DFT results

formula & space group & system & method & remark & result & measured \\
\hline
SrRh$_2$Se$_6$ & P$\bar{3}$1m & - & r²SCAN & - & volume per atom 23.6 Å3/atom & - \\
HfTi$_4$N$_5$ & Immm & - & LAK & - & DOS near E$_F$ (about ±0.2 eV) 0.398 states/eV per atom & - \\
C6Cl4S4 & P21/c & +2.4% uniaxial strain along [001], other dimensions held & HSE06+D3(BJ) & - & calculated E$_{gap}$ 2.03 eV & - \\
cubic perovskite TlNiF$_3$ & Pm$\bar{3}$m & - & r²SCAN & not the ground state & volume per atom 13.7 Å3/atom & - \\
Ba$_3$Ge$_2$Si$_2$ & Immm & +0.75% biaxial strain parallel to (001) & PET-OMAD-S (machine-learned potential) & - & volume per atom 28.7 Å3/atom & - \\
Zr$_3$In$_2$S$_6$ & C2/m & -2.25% (010) biaxial strain, out-of-plane dimension fixed & r²SCAN & - & DOS near E$_F$ (about ±0.4 eV) 0.359 states/eV per atom; E$_{strain}$ 8.361 meV/atom; mean in-plane stress σ$_∥$ (positive = tensile) -2.528 GPa & - \\
KCdGeO$_3$F & P$\bar{6}$m2 & - & r²SCAN & - & ρ 4.017 g/cm3; mean NN distance 1.956 Å; unit-cell parameter a 5.701 Å; lattice constant c 4.275 Å; Cd-site bond length averaged over the 2 nearest neighbours 2.138 Å & - \\
C$_4$H$_{11}$NO$_2$S & Pmn2$_1$ & shear strain of +1.12% between the [100] and [001] directions & evGW0@r2SCAN & - & calculated E$_{gap}$ 9.34 eV & - \\
vanadium monotelluride & Cmcm & - & vdW-DF-cx & - & magnetization M 0.00 μ_B/atom & - \\
bismuthinite (bismuth trisulfide) & - & - & rev-vdW-DF2 & - & hole eff. mass (directional harmonic avg.) 1.647 m_e & - \\
hafnium triselenide & Cmcm & - & rev-vdW-DF2 & - & volume per atom 23.7 Å3/atom & - \\
Cd$_7$S$_5$SeTe & R3m & - & PET-OMat-S (machine-learned potential) & - & lowest q = 0 optical phonon frequency ν$_{opt}$ (minus sign if imaginary) 18.89 cm^-1 & - \\
CdRuNi$_2$C & P4/mmm & uniaxial [100] strain of +3% & GGA-PBEsol & - & volume per atom 12.0 Å3/atom & - \\
MgIn2SnAs4 & P1 & - & HSE & - & relative energy vs. I$\bar{4}$2m ordering 6.881 meV/atom & - \\
coesite (silicon(IV) oxide) & C2/c & - & MVS & - & electron effective mass 0.48 m_e & SiO2 (amorphous): electron mass = 0.5 m_e (film, tunnelling effective mass, thermally grown thin oxide, Fowler-Nordheim tunnelling) \\
MnRhCoGe & F$\bar{4}$3m & uniaxial [111] strain of +1% & r²SCAN & - & magnetization M 1.26 μ_B/atom & MnRhCoGe (LiMgPdSn-type (Y-type) cubic Heusler, F-43m): saturation moment per atom = 1.225 μB (5 K, vibrating sample magnetometry up to 50 kOe) \\
C$_{18}$H$_8$B$_2$N$_4$O$_4$ & P$\bar{1}$ & - & LDA & - & calculated E$_g$^dir 0.747 eV & - \\
Co2Pt & P-3m1 & +1% biaxial strain in the (0001) plane & GGA-PBEsol & - & DOS near E$_F$ (about ±0.2 eV) 0.875 states/eV per atom; Fermi velocity averaged over the Fermi surface 3.935 10⁵ m/s; spin polarization near E$_F$ -60.09 %; largest single-site spin moment (m$_{max}$) 1.772 Bohr magnetons; M$_{orb}$ for the most magnetic atomic species 0.090 Bohr magnetons; E$_{strain}$ 3.926 meV/atom & - \\
C$_6$H$_{10}$S$_6$ & C2 & pressure: 6 GPa & HSE06+D3(BJ) & - & volume per atom 10.2 Å3/atom & - \\
Mn$_3$TeO$_8$ & P2 & - & GGA-PBEsol & - & volume per atom 10.0 Å3/atom & - \\
Ga4Al3InAs6P2 & Cm & - & GGA-PBEsol & - & hole eff. mass (directional harmonic avg.) 0.171 m_e & - \\
Zn2Ga3AlIn2 & Immm & - & OFR2 & - & volume per atom 18.5 Å3/atom & - \\
tetragonal tungstic oxide & P4/nmm & shear strain of +6.75% between the [100] and [001] directions & HSE & - & calculated E$_g$^dir 1.730 eV; E$_{strain}$ 12.40 meV/atom; σ$_{shear}$ 4.213 GPa & unstrained WO3 (P21/c): smallest direct gap = 3.5 eV (direct optical gap, photoelectrochemical) \\
SnBr$_2$I$_2$ & C2/c & pressure: 2 GPa & r2SCAN+D3(BJ) & doubtful & hole eff. mass (directional harmonic avg.) 0.727 m_e & - \\
Co2Pt2Ni & Imm2 & - & PET-OMat-S (machine-learned potential) & - & incompressibility 202 GPa & - \\
Sn$_2$As$_2$Te$_5$ & P$\bar{3}$m1 & - & LDA (VWN) & doubtful: the gap is so narrow that the bands may be inverted & hole eff. mass (directional harmonic avg.) 0.055 m_e & - \\
Sc6ZrNb & Pmm2 & - & GGA-PBEsol & - & DOS near E$_F$ (about ±0.2 eV) 1.427 states/eV per atom & - \\
La$_4$Sc$_4$Ge$_4$CN & Cmmm & uniaxial [100] strain of +1.6% & r²SCAN & - & d$_{max}$ from Sc to its first coordination shell 2.253 Å; mean transverse strain ε$_{trans}$ -0.260 % & - \\
Cd2Zn2S3Te & R3m & - & r²SCAN & - & volume per atom 24.5 Å3/atom & - \\
TiCr2MnO8 & Cm & - & r²SCAN & - & volume per atom 11.1 Å3/atom & - \\
LiNbO3-type magnesium titanium trioxide & - & -1% biaxial strain parallel to (0001) & GGA-PBEsol & - & volume per atom 10.0 Å3/atom & unstrained MgTiO3 (R-3): volume = 10.26 Å³/atom (diffraction) \\
Hf$_2$CBi & P6$_3$/mmc & - & WC & - & DOS near E$_F$ (about ±0.2 eV) 0.446 states/eV per atom & - \\